DFT results

## cubic Sr<sub>2</sub>AlAsO<sub>6</sub> in #225
PET-OMat-S (machine-learned potential) results
volume per atom: 11.1 Å³/atom

## tetragonal magnesium cadmium oxide (Mg<sub>3</sub>CdO<sub>4</sub>) in #123
r²SCAN results
E<sub>f</sub>: -2.48 eV/atom

## BaCu2As2 in P4/nmm, +3.6% shear strain between [001] and [100]
r²SCAN results
remark: without LO-TO splitting
highest-frequency Γ mode without LO–TO splitting: 192 cm-1

## trigonal strontium molybdenum fluoride (SrMoF<sub>6</sub>) in #149
r²SCAN results
remark: doubtful
lowest zone-center optical phonon frequency (negative if imaginary): -51.36 cm-1

## tetragonal zinc thallium sulfide (Zn<sub>5</sub>Tl<sub>2</sub>S<sub>8</sub>) in #119
HSE06 results
calculated minimum vertical band gap: 1.739 eV

## Ag5Sn2 in P4/mmm
MACE-MPA-0 (machine-learned potential) results
E<sub>f</sub>: 0.05 eV/atom

## hexagonal intermetallic LiRh in #187
HISS results
DOS near E<sub>F</sub> (about ±0.2 eV): 0.464 states/eV per atom

## trigonal intermetallic Ru<sub>2</sub>CoAl<sub>3</sub> in #164
PBEsol results
DOS near E<sub>F</sub> (about ±0.2 eV): 0.727 states/eV per atom
ħω_p (directional average): 5.538 eV
ab-plane unscreened plasma frequency: 5.603 eV
ħω_p,c: 5.404 eV
direction-averaged resistivity scaling figure of merit (ρ<sub>0λ</sub>): 8.490 10⁻¹⁶ Ω m²
ρλ perpendicular to the c-axis: 8.674 10⁻¹⁶ Ω m²

## tetragonal Sr<sub>5</sub>Sb<sub>2</sub>OTe in #123, keeping the Ba<sub>5</sub>Sb<sub>2</sub>OTe lattice
r2SCAN+rVV10 results
calculated VBM–CBM gap: 1.48 eV

## orthorhombic zinc gallium tin nitride (ZnGa<sub>2</sub>SnN<sub>4</sub>) in #25
PBEsol results
E<sub>f</sub>: -0.26 eV/atom

## TaPd5 in Cmmm, +2.4% biaxial strain in the (010) plane
PBEsol results
DOS near E<sub>F</sub> (about ±0.2 eV): 0.536 states/eV per atom
elastic strain energy: 12.82 meV/atom
average in-plane normal stress (+ tensile, − compressive): 5.539 GPa

## rhombohedral zinc tin arsenide in #160
PBEsol results
volume per atom: 24.9 Å³/atom
observed: ZnSnAs2 (I-42d): volume 25.04 Å³/atom (diffraction)

## tetragonal magnesium indium tin arsenide (MgIn<sub>2</sub>SnAs<sub>4</sub>) in #121, at 2 GPa
HSE06 results
calculated VBM–CBM gap: 1.03 eV

## rhombohedral hafnium tungsten carbide (HfW<sub>2</sub>C<sub>2</sub>) in #166
PBEsol results
volume per atom: 12.1 Å³/atom

## Al4BSb5 in R3m
SCAN+rVV10 results
volume per atom: 27.1 Å³/atom

## monoclinic MgB<sub>2</sub>SeS<sub>3</sub> in #8, (100) in-plane biaxial strain of +1.5%
PET-OMat-S+D3(BJ) (machine-learned potential) results
elastic strain energy: 2.733 meV/atom
average in-plane normal stress (+ tensile, − compressive): 1.680 GPa

## tetragonal intermetallic Sr<sub>2</sub>CaAl<sub>3</sub> in #123
HSE06 results
DOS near E<sub>F</sub> (about ±0.2 eV): 0.473 states/eV per atom

## YZrCu2In2 in P-6m2
r²SCAN results
remark: without LO-TO splitting
highest-frequency Γ mode without LO–TO splitting: 201 cm-1

## cubic intermetallic HgLaScCd in #216
r²SCAN results
lowest zone-center optical phonon frequency (negative if imaginary): 61.38 cm-1

## tetragonal silver indium oxide (Ag<sub>2</sub>InO<sub>4</sub>) in #88
LDA results
remark: doubtful: it includes the strain energy of another functional's geometry
E<sub>f</sub>: -0.77 eV/atom

## tetragonal intermetallic HfAgCu in #129
optB86b-vdW results
DOS near E<sub>F</sub> (about ±0.2 eV): 0.535 states/eV per atom

## monoclinic CdZn<sub>5</sub>SSe<sub>5</sub> in #8
Stillinger-Weber (force field) results
bulk modulus B<sub>0</sub>: 70 GPa

## tetragonal intermetallic Y<sub>3</sub>PdAg<sub>2</sub> in #123, keeping the Y<sub>3</sub>PdZn<sub>2</sub> lattice
r²SCAN results
DOS near E<sub>F</sub> (about ±0.2 eV): 0.669 states/eV per atom

## tetragonal intermetallic MgAu<sub>2</sub>Al in #123
LDA results
DOS near E<sub>F</sub> (about ±0.2 eV): 0.262 states/eV per atom
mean Fermi speed: 11.20 10⁵ m/s